Computed values

r²SCAN run on Pd2GeSi (space group P21/m), (010) surface, 3.5 Å film (remark: doubtful: it includes the strain energy of another functional's geometry) finished: surface energy = 1.13 J/m²
PET-MAD-S 1.6 (machine-learned potential) run on Hf3C2N(001) surface (space group I4/mmm), film 13.7 angstroms in thickness finished: surface energy = 1.93 J/m²
r2SCAN+SOC run on α-ThSi2(110) surface, film 4.3 angstroms in thickness finished: density of states within about 0.2 eV of the Fermi level = 0.509 states/eV per atom
GGA-PBEsol run on ZnWO4 (space group P2/c) (remark: doubtful: it includes the strain energy of another functional's geometry) finished: formation energy = -1.97 eV per atom [experiment: formation enthalpy = -1231 kJ/mol (298 K, Kubaschewski's thermochemical tables)]
GGA-PBE run on GaAlAs2 (space group P1), Sn substituting for Al (site 1 of 3), 1 in 6 finished: lattice constant a = 4.103 Å, lattice constant b = 7.117 Å, lattice constant c = 10.83 Å, mean distance from the doped site to its 4 nearest neighbours = 2.668 Å, change in volume per atom = 3.314 %
LDA run on Ge2SSe (space group P21/m) finished: mean electron effective mass = 0.19 electron masses
GGA-PBE run on CdInGaO4 (space group Imma), neutral missing In atom (V_{In}), 28-atom host supercell finished: mean outward shift of the defect site's first shell of neighbours = 0.157 Å, largest shift of a host atom = 0.201 Å
GGA-PBEsol run on Ta3WMo2 (space group Amm2), neutral Ta-on-Mo antisite defect (Ta_{Mo}) (14-fold site), 36-atom cell, μi = μi(pure element) finished: formation energy = -0.03 eV
GGA-PBEsol run on Fe5Co4Ni (space group P4/mmm), (110) surface, 5.9 Å film finished: work function = 4.97 eV
rev-vdW-DF2 run on MoSeTe (space group P3m1) finished: lattice constant a = 3.417 Å, lattice constant c = 27.05 Å
r²SCAN run on LaY3Zr4O14 (space group R-3m) finished: volume = 13.5 Å³ per atom
LDA run on Al3P2As(100) surface (space group Pmn21), film 5.9 angstroms in thickness finished: surface energy = 1.10 J/m²
GGA-PBE run on PbSnBr6 (space group R3), sheet, 1 layer (remark: doubtful) finished: ionization potential = 6.95 eV
HSE06@PBE run on SnPb2S3(110) surface (space group I4/mmm), film 11.9 angstroms in thickness finished: electron affinity = 3.05 eV
optB88-vdW run on rocksalt ZrN(001) surface, film 4.6 angstroms in thickness (remark: doubtful: it includes the strain energy of another functional's geometry) finished: surface energy = 1.65 J/m²
PBEsol+D3(BJ) run on BaCuSbF(100) surface (space group P4/nmm), film 4.5 angstroms in thickness (remark: doubtful: it includes the strain energy of another functional's geometry) finished: surface energy = 0.85 J/m²